First-principles data

When orthorhombic Co3Si in Cmcm is calculated with r²SCAN, the calculated Eg is 0.00 eV. When Co3Si (phase not stated) is measured, the band gap is 0 eV (metallic, no gap). When the (001) triclinic CuTa2O6 surface in P-1 (film thickness 5.9 Å) is calculated with rMS-RPBEl (remark: not the ground state), the net spin moment is 0.11 Bohr magnetons per atom. We ran HSE06 on a (110)-cut slab of BaSr2Zn (slab thickness of about 8 Å, indexed in the ordered cell, Ba atoms nearest the surface replaced with K) and found that its average DOS within approximately ±0.2 eV of the Fermi level is 0.933 states/eV per atom. When the (10-10) hexagonal SrRuGe3 surface in P6_3/mmc (film thickness 10.6 Å) is calculated with r²SCAN, the surface energy γ is 1.06 J/m2. We ran r²SCAN+D3(BJ) on the (11-20) hexagonal Hf4C2SiGe surface in P-6m2 (film thickness 4.9 Å) and found that its surface energy γ is 2.61 J/m2. We ran PBEsol on hexagonal PbGe4O9 in P-6c2 and found that its mean atomic volume is 13.8 Å³/atom. Experimentally, PbGe4O9 (C2) has a volume of 12.59 Å³/atom (diffraction). We ran PBEsol on the (100) surface of HfWO4 in P4/nmm (3.5 Å film) (remark: doubtful: the cells may differ in a second way, such as a distortion that only some of them made, so their differences needn't come from the stated change) and found that its electron affinity (EA) is 3.58 eV. We ran PBEsol+D3 on the (100) surface of MgZnO2 in Pna21 (8.5 Å film) and found that its VBM depth below vacuum is 5.52 eV. We ran r²SCAN on tetragonal Sc3Ru2Ga in P4/mmm and found that its elastic stiffness coefficient c33 is 180.9 GPa, its elastic stiffness coefficient c44 is 58.95 GPa, its Poisson's ratio (Hill) is 0.288, its longitudinal sound velocity vl (polycrystalline) is 5.600 km/s, its polycrystalline transverse sound velocity is 3.057 km/s and its Debye temperature from elastic constants is 393.9 K. We ran HSE12s on tetragonal Y4ScCu5 in P4/mmm and found that its average DOS within approximately ±0.2 eV of the Fermi level is 0.526 states/eV per atom. When the (11-20) rhombohedral YCo2Zn surface in R3m (film thickness 4.0 Å) is calculated with PBEsol+SOC, the average DOS within approximately ±0.2 eV of the Fermi level is 1.065 states/eV per atom, the highest spin moment of any atom is 1.149 μ_B and the maximum absolute local orbital moment is 0.066 μ_B. When orthorhombic Cu7Zn2Ga2 in Imm2 is calculated with r²SCAN, the E_f is -0.04 eV per atom. We ran LDA on Ge substituting for P in CaCuP in P63/mmc (25% Ge) and found that its average DOS within approximately ±0.4 eV of the Fermi level is 0.201 states/eV per atom. When monoclinic Cd4ZnTe5 in Cm is calculated with r²SCAN, the conduction-band effective mass is 0.09 m₀. When Au_{Zn} (site 3 of 5) in monoclinic CdZn5Se3Te3 in Cm (substituted fraction x = 1/15) is calculated with r²SCAN, the lattice parameter a is 15.70 Å, the b-axis lattice constant is 4.229 Å, the cell length c is 10.03 Å, the average distance from the dopant site to its 4 nearest neighbors is 2.633 Å and the relative change in mean atomic volume is 0.425 %. When Cr_{Ge} in monoclinic GeCu2O4 in C2/c (substituted fraction x = 1/4) is calculated with MS2 (remark: doubtful: it includes the strain energy of another functional's geometry), the energy of substitution is -0.72 eV. We ran PBEsol on ZrNbTaAu2 in Cmcm and found that its E_f is -0.29 eV per atom. When neutral V_{Ti} (site 2 of 2) in hexagonal Ti4AuGaC2 in P-6m2 (vs. pure elements, 32 atoms/cell) is calculated with HSE06 (remark: doubtful: it includes the strain energy of another functional's geometry), the ΔEf is 4.69 eV. When a sheet of Nb2WS5Se in Cm (1 layer) is calculated with vdW-DF (remark: doubtful), the work function φ is 5.99 eV. When neutral Nb_{Sn} in tetragonal TiNbSn4 in I4/mcm (24 atoms per supercell) is calculated with v2-sregTM, the average DOS within approximately ±0.4 eV of the Fermi level is 0.643 states/eV per atom. When the (100) tetragonal Mg8Bi surface in I4/mmm (film thickness 9.7 Å) is calculated with HSE06, the calculated Eg is 0.00 eV. We ran r²SCAN on monoclinic Zr5TaRu8Ga2 in P2/m and found that its E_f is -0.69 eV per atom. We ran PBEsol on tetragonal Zr2Ir2FeNiAl2 in P-4m2 and found that its average DOS within approximately ±0.4 eV of the Fermi level is 0.523 states/eV per atom, its spin polarization near the Fermi level is 15.18 % and its highest spin moment of any atom is 0.317 μ_B. We ran r²SCAN+rVV10 on neutral V_{Ba} in langasite Ba3Fe3Si2TaO14 (46 atoms per supercell) (remark: not the ground state) and found that its total magnetization of the cell is 28 μ_B and its highest spin moment of any atom is 3.852 μ_B. When monoclinic HgTl2SnI4 in C2/m is calculated with PET-OMat-S (machine-learned potential), the polycrystalline shear modulus in the Voigt-Reuss-Hill approximation is 4.70 GPa, the isotropic Young's modulus in the Voigt–Reuss–Hill (VRH) scheme is 11.99 GPa and the Poisson's ratio (Hill) is 0.275. We ran HSE06 on a neutral Al vacancy in Ca6ZnAl in C2/m (32-atom cell) and found that its average DOS within approximately ±0.4 eV of the Fermi level is 0.713 states/eV per atom. When Sn substituting for Al in L12 TiAl3 in Pm-3m (1 in 24) is calculated with HSE06 (remark: doubtful), the energy of substitution is 1.26 eV. We ran r²SCAN+D3(BJ) on Ta_{Zr} in orthorhombic Cs2ZrO3 in Cmcm (substituted fraction x = 1/6) and found that its energy of substitution is 2.64 eV. We ran PET-MAD-S 1.6 (machine-learned potential) on monoclinic Ga3Al2As3Sb2 in Cm and found that its E_f is -0.39 eV per atom. When the (11-20) 2H-YCuO2 surface (film thickness 7.0 Å) is calculated with HSE06, the VBM depth below vacuum is 4.93 eV. We ran PBEsol on the (11-20) rhombohedral SrIrZnSn surface in R3m (film thickness 6.6 Å) and found that its calculated Eg is 0.00 eV. We ran PBEsol on hexagonal Ti6CuTe2 in P-62m (remark: without LO-TO splitting) and found that its top zone-centre optical mode is 298 cm-1.